DFT results

Within DSH, CdZn2In2O6 in R3m is found to have a calculated direct band gap of 2.986 eV. Within r2SCAN+D3(BJ)-ATM, Cu$_2$ZnSnSeSTe$_2$ in Cm is found to have a V/N of 25 Å³ per atom. Ta$_2$Al in Fmmm was studied in LDA (VWN), where its calculated E$_{gap}$ equals 0.0 eV. As measured, Ta2Al (P42/mnm) has a band gap of 0 eV (metallic, no gap). Within DFT (LDA), Mo3Co3Al2 in R32 is found to have an electronic density of states near the Fermi level (within about 0.2 eV) of 0.891 states/eV per atom. Within HSEsol, Ta$_3$W$_2$Cu in P4/mmm is found to have a V/N of 16 Å³ per atom. OsSb$_2$ in Pnnm was studied in DFT (r2SCAN), where its ρ equals 11.08 g/cc, its average nearest-neighbour interatomic distance equals 2.644 Å, its unit-cell edge length a equals 5.966 Å, its lattice parameter b equals 6.722 Å, its cell length c equals 3.243 Å and its mean Sb-site bond distance (CN = 4) equals 2.718 Å. Measurements on OsSb2 (Pnnm) find a density of 11.291 g/cm³ (loellingite) and a = 5.938, b = 6.696, c = 3.204 Å (298 K, diffraction, on the paper's own axes). MgCd2CuO4 in R3m was studied in PET-OMat-S (machine-learned potential), where its V/N equals 14 Å³ per atom. Within DFT (r2SCAN), Ba$_4$MgTe$_5$ in R-3m (remark: without LO-TO splitting) is found to have a highest optical phonon frequency at Γ of 199 1/cm. As2 S1 Se1 Te1 in P2/m, no. 10 (constrained to the Sb2STeSe lattice) was studied in r2SCAN+rVV10, where its average nearest-neighbour interatomic distance equals 2.709 Å and its mean As-site bond distance (CN = 6) equals 2.791 Å. CsLiSnF$_6$ in P312 was studied in DFT (r2SCAN), where its formation enthalpy equals -3.0 eV atom⁻¹. Within hybrid DFT (HSE06), Sc$_3$Ag$_2$Al in P-3m1 is found to have a calculated E$_{gap}$ of 0.0 eV. Ga$_6$P$_3$NSb$_2$ in Cm was studied in DFT (PBEsol), where its formation enthalpy equals -0.2 eV atom⁻¹. Within DFT (r2SCAN), TaRuAs in F-43m is found to have a calculated E$_{gap}$ of 0.9 eV. Within hybrid DFT (HSE06), Na$_3$Ag$_3$Sb$_2$ in R-3m (uniaxial strain ∥ [0001]: +1%) is found to have a unit-cell edge length a of 5.762 Å, a cell length c of 22.24 Å, a ρ of 4.954 g/cc, an average nearest-neighbour interatomic distance of 2.981 Å, a minimum distance from Sb to its nearest neighbors of 2.740 Å and a longest Sb bond length in the first coordination shell of 2.740 Å. Al$_2$ZrO$_5$ in Cmcm was studied in DD-PBE0, where its calculated E$_{gap}$ equals 7.6 eV. Within DFT (LDA), Al$_4$N$_3$P in P-43m (+2.25% equibiaxial strain in (001)) is found to have a calculated E$_{gap}$ of 0.0 eV. Within SevenNet-0 (machine-learned potential), Ba$_2$CdF$_6$ in Immm (remark: without LO-TO splitting) is found to have a highest optical phonon frequency at Γ of 328 1/cm. Within PBEsol+DMFT, Pd3Al in R-3m is found to have a largest long-lived d-shell local moment in the paramagnetic state of 0.039 Bohr magnetons, a max. instantaneous d moment of 0.698 Bohr magnetons and an effective mass enhancement of 1.067. Within AM05, MgLa$_2$ in C2/c is found to have an electronic density of states near the Fermi level (within about 0.2 eV) of 1.191 states/eV per atom. BaHBrCl in Pm was studied in hybrid DFT (HSE06), where its minimum distance from Br to its nearest neighbors equals 2.901 Å and its longest Br bond length in the first coordination shell equals 3.852 Å. Within DFT (LDA), InAl$_4$As$_4$Bi in R3m is found to have a V/N of 25 Å³ per atom. Within hybrid DFT (HSE06), LaTiPt$_2$Ga in I-4m2 is found to have a V/N of 20 Å³ per atom. ordered Ba$_{1.5}$Sr$_{0.5}$GeSe$_4$ in Pm was studied in r2SCANh, where its calculated E$_{gap}$ equals 2.5 eV. Sn2Ge2STe3 in R3m (-1.5% biaxial strain in the (0001) plane) was studied in DFT (PBEsol), where its minimum optical phonon frequency ω$_{min}$ at the Γ point (imaginary modes negative) equals 45.28 1/cm, its isotropic average of the lattice thermal conductivity tensor at 300 K equals 1.269 W m⁻¹ K⁻¹, its κ$_L$ (⊥ c, 300 K) equals 1.368 W m⁻¹ K⁻¹, its c-axis κ$_{lat}$ at 300 K equals 1.070 W m⁻¹ K⁻¹ and its direction-averaged lattice contribution to the thermal conductivity at 300 K with every element isotopically pure equals 1.276 W m⁻¹ K⁻¹.